compound & symmetry & case & method & remark & result & measured \\
\hline
Ni5CoSi3 & #62 & - & r²SCAN & - & calculated density 7.58 g cm⁻³; energy relative to competing phases 0 meV per atom; DOS at EF 0.38 per eV per atom & - \\
AgTlF4 & #15 & - & derived from G0W0@HSE06 & - & G0W0 correction to the HSE06 band gap 1.52 eV & - \\
Co5Al2Te3 & P-3m1 & - & r2SCAN+rVV10 & the magnetic order is undecided & total magnetic moment per atom 0.97 μB per atom & - \\
WOsSe5 & #2 & ISPIN = 1 & r2SCAN+rVV10 & - & cell volume per atom 21.4 Å³ per atom & - \\
AgFe5Se2 & #123 & - & r2SCAN+rVV10 & the magnetic order is undecided & total magnetic moment per atom 1.92 μB per atom & - \\
NaSr2CrF8 & P21/c & - & r2SCAN+U & - & cell volume per atom 13.8 Å³ per atom & volume 13.91 Å³/atom (diffraction) \\
CsLiFeCrV2O9 & P21/m & - & r²SCAN & - & calculated density 3.71 g cm⁻³; energy relative to competing phases 38 meV per atom; E_coh 5.38 eV/atom & - \\
VLaSrO4 & #9 & - & r²SCAN & - & maximum atomic magnetic moment μ_max 1.35 Bohr magnetons; magnetization 0.00 T; energy gain of the FM state over the most stable alternative spin configuration -56 meV per magnetic atom & - \\
Ta3Mn3C & Fd-3m & - & PBEsol & - & cell volume per atom 12.8 Å³ per atom & - \\
GaGdO2 & #12 & - & r²SCAN & - & calculated density 6.65 g cm⁻³; energy relative to competing phases 64 meV per atom; E_coh 5.86 eV/atom; DOS at EF 0.03 per eV per atom & - \\
Ti2ZrC & #164 & - & r²SCAN & - & calculated density 5.26 g cm⁻³; E_coh 6.18 eV/atom; DOS at EF 0.695 per eV per atom & - \\
Nb3Sb & Pm-3n & - & r²SCAN & - & total magnetic moment per atom 0.00 μB per atom & - \\